Computed values

[PBEsol] Pd6Au5In (No. 10): lowest Γ-point phonon frequency excluding acoustic modes (imaginary reported as negative) = 44.72 cm^-1
[HSE06@PBE] HfSi2O6 (C222), at 10 GPa: calculated bandgap = 6.63 eV
[r2SCAN+rVV10] SnSiC3 (No. 160): formation energy from the elements = 0.92 eV per atom
[r2SCAN] NaFeP (No. 129): average volume per atom = 15.7 Å³/atom
[rVV10] Sn2H4O2SSe (No. 7): calculated min. direct gap = 2.027 eV
[PBEsol] Nb6Ni7 (R-3m): formation energy from the elements = -0.25 eV per atom
[MACE-MPA-0 (machine-learned potential)] Sr4CaO5 (No. 87): elastic constant C44 = 56.62 GPa, νH = 0.226, polycrystalline longitudinal sound velocity = 5.995 km s⁻¹, transverse acoustic velocity vT in polycrystalline form = 3.566 km s⁻¹, elastic Debye temperature θD = 458.2 K
[r2SCAN] cubic caesium lead chloride, +2% uniaxial strain along [110]: average volume per atom = 36.7 Å³/atom [experiment: unstrained CsPbCl3 (Pm-3m): volume = 35.22 Å³/atom (diffraction)]